LDA predicts that Pt substituting for Ge in chalcopyrite ZnGeAs2 in I-42d (1 in 8) has a computed gap between the highest occupied and lowest unoccupied levels of 0.000 eV.

PBEsol predicts that a C_{N} center in W3Ni2N in P4_132 (1 out of 4) has a density of states within about 0.4 eV of the Fermi energy of 0.630 states/eV per atom.

r²SCAN predicts that a S_{Se} center (3-fold site) in a sheet of HfSe3 (1 out of 48) has an energy of substitution of -0.24 eV.

LDA gives a neutral Hf_{Pt} center in HfSnPt2Se8 in C2/m (supercell of 24 atoms) a density of states within about 0.4 eV of the Fermi energy of 0.244 states/eV per atom.

r²SCAN gives the (001) face of Hf2Nb2C3 in C2/m (16.0-Å-thick slab) a density of states within about 0.2 eV of the Fermi energy of 0.449 states/eV per atom.

r²SCAN predicts that the (110) face of RuPtP in F-43m (15.7-Å-thick slab) has a surface energy per unit area of 1.83 J/m2.

r2SCAN+rVV10 predicts that a P_{N} center (site 2 of 4) in Zr7C3N4 in Cm (1 out of 12) has a density of states within about 0.4 eV of the Fermi energy of 0.240 states/eV per atom.

HISS gives K2PtSb2 in Cmcm a computed band-gap energy of 1.26 eV.

HSEsol gives a sheet of YHBrI in R3m (1 layer) (remark: doubtful) an E_vac − E_CBM of 2.55 eV.

BLYP predicts that a (010) film of Nb3MoRu2 (about 13 Å thick ({110} on the underlying cubic axes), with Rh for the outermost Ru) has a vacuum work function of 3.68 eV.

PBEsol gives Ni2CuAl in I4/mmm a density of states within about 0.4 eV of the Fermi energy of 0.406 states/eV per atom.

HSE06 gives the (010) surface of Mo2AsS2 in P21/m (9.5 Å film) a density of states within about 0.2 eV of the Fermi energy of 0.248 states/eV per atom.

HSE06 predicts that the (10-10) face of TeO3 in R-3c (7.2-Å-thick slab) has a computed band-gap energy of 2.38 eV. As measured, bulk TeO3 (R-3c) has a band gap of 3.1 eV (reanalysis of a published diffuse reflectance spectrum).

r2SCAN+D3(BJ) gives a neutral As interstitial in Ga2Al5As7 in Cm (42-atom cell) a total spin magnetic moment of the cell of 1 Bohr magnetons and a maximum spin magnetic moment on a single atom of 0.325 Bohr magnetons.

PBEsol gives Si2GeN4 in P21/m a cell volume per atom of 11.1 Å³ per atom.

HISS predicts that a nanosheet of TeSe2 in C2 (3-layer) has an E_vac − E_CBM of 3.63 eV.

PET-OMat-S (machine-learned potential) predicts that a neutral Ag_{i} center in SrAgCuGe2 in I-4m2 (pure-element reservoirs, 25-atom supercell) has an E_f of 1.56 eV.

HSE06 predicts that Pt substituting for Ti (15-fold site) in Ti5Si3 in P63/mcm (1 in 20) (remark: doubtful: it includes the strain energy of another functional's geometry) has an energy of substitution of 0.38 eV.

HSE06 predicts that a Cu_{Ga} center in MnGaGe in P4/nmm (1 out of 8) has a density of states within about 0.4 eV of the Fermi energy of 0.308 states/eV per atom, a spin polarisation near the Fermi level of -25.31 %, a total spin magnetic moment of the cell of 25.92 Bohr magnetons and a maximum spin magnetic moment on a single atom of 3.527 Bohr magnetons.

MS-PBEl predicts that ZrW2Mo3N6 in P312 has a computed band-gap energy of 0.00 eV.

r²SCAN gives a Zr_{Bi} center in Bi6TeO12 in R-3 (1 out of 12) a total spin magnetic moment of the cell of 1 Bohr magnetons and a maximum spin magnetic moment on a single atom of 0.160 Bohr magnetons.

HSE06 gives the (110) face of TiPd2Zn3 in P4mm (6.7-Å-thick slab) (remark: doubtful: it includes the strain energy of another functional's geometry) a surface energy per unit area of 1.18 J/m2.

PET-OMat-S (machine-learned potential) gives Nb2Pt2S7Br in Cm (near pair) (remark: doubtful: it includes the strain energy of another functional's geometry) an energy change ΔE on forming the pair from isolated defects of 1.203 eV.

PET-OMat-S (machine-learned potential) gives YNi4Sn6 in I-42m a C44 of 26.85 GPa, a ν_H of 0.325, a longitudinal acoustic velocity (polycrystalline average) of 4.001 km s⁻¹, a transverse acoustic velocity v_T in polycrystalline form of 2.037 km s⁻¹ and a Debye temperature derived from elastic moduli of 250.9 K.